According to r²SCAN+D3(BJ), AsNbO4 (No. 2) has a lattice constant a of 5.118 Å, a lattice constant b of 5.119 Å and a lattice constant c of 6.770 Å. At the DFT (LDA) level, NbMoSn2S8 (No. 25) shows a density of states within about 0.4 eV of the Fermi level of 0.490 states/eV per atom. According to DFT (LDA), Sc replacing vanadium in wolframite-type InVO4 (No. 13) (1 in 4) (remark: doubtful) has a calculated widest gap near the Fermi level of 1.657 eV. According to r²SCAN+rVV10, a neutral O interstitial in Y2ZnMnO6 (C2/m) (40-atom cell) has a net spin moment of the cell of 14 μB and a largest spin moment on one atom of 2.603 μB. At the r²SCAN+rVV10 level, the (11-20) face of ScSe (No. 187) (5.4 Å film) shows a surface energy of 1.06 J/m2. At the HISS level, the (010) surface of PbCdSn2Te4 (C2/m) (11.1 Å film) shows a calculated smallest direct gap of 0.826 eV. At the N12 level, Ru substituting for Cu (site 1 of 3) in Cu2C3S3 (P-1) (1 in 8) shows a density of states within about 0.4 eV of the Fermi level of 0.280 states/eV per atom, a spin polarisation near the Fermi level of -4.33 %, a net spin moment of the cell of 1.071 μB and a largest spin moment on one atom of 0.723 μB. According to HISS, Ti8Cd2CuAg (No. 25) has a density of states within about 0.4 eV of the Fermi level of 0.523 states/eV per atom. According to DFT-PBEsol, the (110) surface of Hf3TaFe4 (P4/mmm) (4.3 Å film) has a density of states within about 0.2 eV of the Fermi level of 1.346 states/eV per atom, a spin polarisation near the Fermi level of -42.58 % and a largest spin moment on one atom of 1.354 μB. At the PET-MAD-S 1.6+D3(BJ) (machine-learned potential) level, a sheet of ZrSe2I2 (C2/m) (2 layers) shows a cleavage energy of 0.26 J/m2. At the DFT-PBEsol level, Fe replacing Ni in Ni2Zn3Ge (No. 227) (1 in 8) shows a density of states within about 0.4 eV of the Fermi level of 0.388 states/eV per atom, a spin polarisation near the Fermi level of -8.71 % and a largest spin moment on one atom of 1.222 μB. According to DFT-PBEsol, Rh replacing Cu in Cu2CdSiS4 (No. 31) (1 in 8) (remark: doubtful) has a calculated widest gap near the Fermi level of 0.301 eV. Measurements on undoped Cu2CdSiS4 (Pmn21) find an optical gap of 2.52 eV (at an unstated temperature, by diffuse reflectance spectroscopy).